DFT results

| Crystal | Symmetry | System | Theory | Result | observed |
|---|---|---|---|---|---|
| Sn2Ge5Si | Pm | +3% uniaxial strain along [100] | GGA-PBE | calculated band gap 0.00 eV | - |
| Co3PdSi4 | R3 | +2% biaxial strain in the (10-10) plane | GGA-PBE | density of states N(E) averaged over approximately EF ± 0.2 eV 0.450 states/eV per atom; strain energy Es 9.261 meV/atom | - |
| H2 Li1 N1 | No. 113 | - | MACE-MPA-0+D3(BJ) (machine-learned potential) | atomic volume 7.4 A^3/atom | H2 Li1 N1 (I-4): volume = 8.13 Å³/atom (diffraction) |
| half-Heusler MgPtSb | No. 216 | - | DFT-LDA | ΔHf -0.64 eV/atom | - |